Task: estimate the r²SCAN result for zirconium chromium germanide (Zr3Cr4Ge4) (space group I4/mmm, No. 139).
Answer: maximum local magnetic moment 2.92 μ_B, magnetization 0.00 T, magnitude of the spin polarization at the Fermi level 0.0 % and FM stabilisation energy against the most favourable competing order -339.4 meV per magnetic atom

Q: What does r²SCAN give for USc2Hf2Pt5 intermetallic (space group Cmcm, No. 63)?
A: The volume is 19.4 A^3/atom.

Task: estimate the r²SCAN+rVV10 result for silver titanium chloride (Ag2TiCl6) (space group R-3, No. 148).
Answer: volume 22.5 A^3/atom

Q: What does r²SCAN give for CsPbO(CO3) (space group P1, No. 1)?
A: The theoretical minimum vertical gap between the valence and conduction bands is 0.98 eV.

Measurements on CsLuW2O8 (P2/c) find a volume of 14.43 Å³/atom (diffraction).
Task: estimate the HSE06 result for cesium lutetium tungsten oxide (CsLuW2O8) (space group P-3m1, No. 164).
Answer: volume 21.8 A^3/atom

Task: estimate the the filling of voids (a learned potential's choice of filling) result for LiLaTi2O6 (space group Pmmm) (element: Li).
Answer: number of Li atoms inserted per formula unit 1

Q: What does r²SCAN+rVV10 give for lanthanum thorium tin selenide (La2ThSnSe3) (space group Cc, No. 9)?
A: The magnetization M is 0.00 μB per atom.

Task: estimate the r²SCAN+rVV10 result for RuOCl2F (space group C2/m, No. 12).
Answer: formation energy per atom -1.11 eV atom⁻¹